LiScSe₂ in I4₁/amd, no. 141
functional: r²SCAN
ε(0): 26

Ra₂Pt₂I in P6₃/mmc, no. 194
functional: r²SCAN+rVV10
heat of formation: -1.2 eV per atom

CaZnSb₂ in I4/mmm, no. 139
functional: r²SCAN+rVV10
fraction of incident solar radiation absorbed by a flat surface: 50 %
−ε_1/ε_2 at 300 nm: 0.34

Mg2Pd2Sn in R-3m, pH: 7
functional: a Pourbaix diagram (r²SCAN, with tabulated energies of ions and oxides)
Pourbaix decomposition energy at pH 7 and 1.23 V: 3.55 eV per atom
atomic fraction lost to dissolution or gas evolution at pH 7 and 1.23 V (excluding O and H): 40 %
volume of oxygen-bearing solid decomposition products relative to the original volume at 1.23 V and pH 7: 1.0

CaPbPoTe in P4/mmm, no. 123
functional: r²SCAN
ε_inf: 16.76

HfWB₂ in Amm2, no. 38
functional: PBEsol
calculated density: 14.21 g/cc
D(E_F): 0.17 per eV per atom

Ca2N in P-3m1
functional: r²SCAN, from the optical spectrum
intraband plasma frequency: 2.87 eV
experiment: Ca2N (R-3m): plasma energy = 2.78 eV (Drude-Lorentz fit to reflectivity)

KSi4(SeH)3Se7 in P-1
functional: r²SCAN+rVV10
G-modulus: 6.2 GPa
Young's modulus E: 15.6 GPa

SbO₂F in Cc, no. 9
functional: r²SCAN+D4
heat of formation: -1.7 eV per atom

Cu2O2S in I-4
functional: r²SCAN+D4
calculated energy band gap: 1.4 eV

TiMoB₄ in P6/mmm, no. 191
functional: PBEsol
calculated density: 6.12 g/cc
D(E_F): 0.37 per eV per atom

BiCuSe₂ in Pnma, no. 62
functional: r²SCAN+rVV10
net magnetization: 0.0 μB/atom

SrPt₃In₂ in P6mm, no. 183
functional: r²SCAN
average volume per atom: 21 Å3/atom

ZnNi(CN)₄ in I-4m2, no. 119, share: 36
functional: PBE0 with 36% exact exchange
E_g (PBE0, α = 36%): 6.38 eV

NaLi(N3)2 in C2/m
functional: r²SCAN+rVV10
calculated density: 1.99 g/cc
E_hull (compound itself excluded from the hull): 36 meV atom⁻¹
cohesive energy (E_coh): 4.12 eV per atom

MgAuBi in F-43m, no. 216
functional: r²SCAN
net magnetization: 0.0 μB/atom

Ca2MgGaN3 in Cm
functional: r²SCAN
ε(0): 19

Li₂MgPb in F-43m, no. 216
functional: r²SCAN
calculated density: 5.03 g/cc
E_hull (compound itself excluded from the hull): -28 meV atom⁻¹
cohesive energy (E_coh): 2.26 eV per atom
D(E_F): 0.08 per eV per atom

B2 ScAl in Pm-3m, no. 221
functional: r²SCAN
transport spin polarisation P_t (negative for minority spin): 0.0 %
smallest unscreened plasma frequency for any polarisation direction: 3.67 eV
plasma frequency maximized over polarization directions: 3.67 eV
product of bulk resistivity and electron mean free path: 19.6 10⁻¹⁶ Ω m²
resistivity × electron MFP, best axis: 19.6 10⁻¹⁶ Ω m²
ρ_0λ along the worst transport axis: 19.6 10⁻¹⁶ Ω m²

Sr(N₃)₂ in Fddd, no. 70
functional: r²SCAN
m*_DOS,e: 0.98 mₑ
minimum directional electron effective mass: 0.59 mₑ
maximum directional electron effective mass: 2.56 mₑ
CB to CB+1 separation ΔE at the CBM k-point: 0.62 eV
m*_DOS,h: 15.90 mₑ
m_h* along the lightest direction: 2.81 mₑ

pyrite-type CdO₂, carriers: electrons
functional: full matrix elements in PBEsol, on HSE06's bands
mobility of electrons from a full-matrix-element calculation: 3 cm²/Vs

KIn3Ga2O8 in R-3m, temperature: 300
functional: Boltzmann equation in PET-MAD, on a structure that the potential relaxed and DFT didn't
proportion of lattice thermal conductivity due to interband phonon tunnelling at 300 K (Boltzmann transport, machine-learned interatomic potential): 4 %
four-phonon scattering rate normalized to the total rate for heat-carrying phonons at 300 K (BTE with MLP force constants): 4 %
mean free path above which phonons carry half of the heat at 300 K (Boltzmann transport, machine-learned potential): 22.2 nm

LiN₂ in P6₃/mmc, no. 194
functional: PBEsol
electrical resistivity at 300 K: 30 μΩ-cm

Hf₂ZrTiH₄ in Cmmm, no. 65
functional: r²SCAN
calculated energy band gap: 0.0 eV